Simulation summary

crystal; symmetry; case; method; remark; volume [Å³ per atom]; lab value
LuN; Fm-3m; biaxially strained by +1.6% in the (001) plane; PET-OMat-S (machine-learned potential); -; 14; unstrained LuN (Fm-3m): volume 13.53 Å³/atom (diffraction)
Cd2SSe; P4/mmm; -; r2SCAN; -; 22; -
PbSnSeTe; R3m; -; PBE; -; 31; -
LiCuVO4; Imma; -4.5% biaxial strain in the (010) plane; LDA; doubtful: the cell isn't fully relaxed; 9; unstrained LiCuVO4 (Imma): volume 10.29 Å³/atom (diffraction)
hexagonal Na3P; -; -; LDA; -; 22; volume 23.32 Å³/atom (165 K, diffraction)
Ag3Au3Sn2; R3m; -; SevenNet-l3i5 (machine-learned potential); -; 20; -
TaNiGa2; I4/mmm; -; PBE; -; 15; -
Al3AsGa2P4; R3m; -; MACE-MPA-0 (machine-learned potential); -; 21; -
B4 MgO; -; -; r2SCAN; -; 12; MgO (Fm-3m): volume 9.34 Å³/atom (296 K, diffraction)
Co4GeSi3; R3; +1% uniaxial strain along [0001]; PBEsol; -; 11; -
thortveitite-type O7V2Zn2; -; -; PBEsol; -; 12; volume 12.71 Å³/atom (diffraction)
GeN4Pb2Si; P3m1; biaxially strained by +1% in the (0001) plane; PET-OMat-S+D3(BJ) (machine-learned potential); -; 16; -
LuFeB3P; Pbam; -; PBE; -; 11; -
HfO6Pb2Sn; P4/mmm; -; LDA; -; 13; -
FeNi; R-3m; -; MACE-MPA-0 (machine-learned potential); -; 11; FeNi (P4/mmm): volume 11.49 Å³/atom (diffraction)
NbPS10Ta2; Pmm2; P = 1.5 GPa; PBEsol; doubtful: the cells may differ in a second way, such as a distortion that only some of them made, so their differences needn't come from the stated change; 21; -
MgTiSe3; Cm; -; r2SCAN; -; 23; -
Ge4PbSi3; P3m1; -; PBEsol; -; 24; -
Cd2Mg2S3Se; Cmmm; biaxially strained by -1% in the (010) plane; PBE; -; 20; -
Au7Bi3In3Sn2; P3m1; biaxially strained by -0.5% in the (0001) plane; PET-MAD-S 1.6 (machine-learned potential); -; 25; -
2H-S2Sn; -; biaxially strained by -2.4% in the (0001) plane; PBE+D3(BJ); -; 22; -
Al2In4P3Sb3; Cm; -; PBE; -; 29; -
O6Sr2TiZr; Fm-3m; -; WC; -; 13; -
MoW4; C2/m; biaxially strained by +1.6% in the (100) plane; PBE; -; 16; -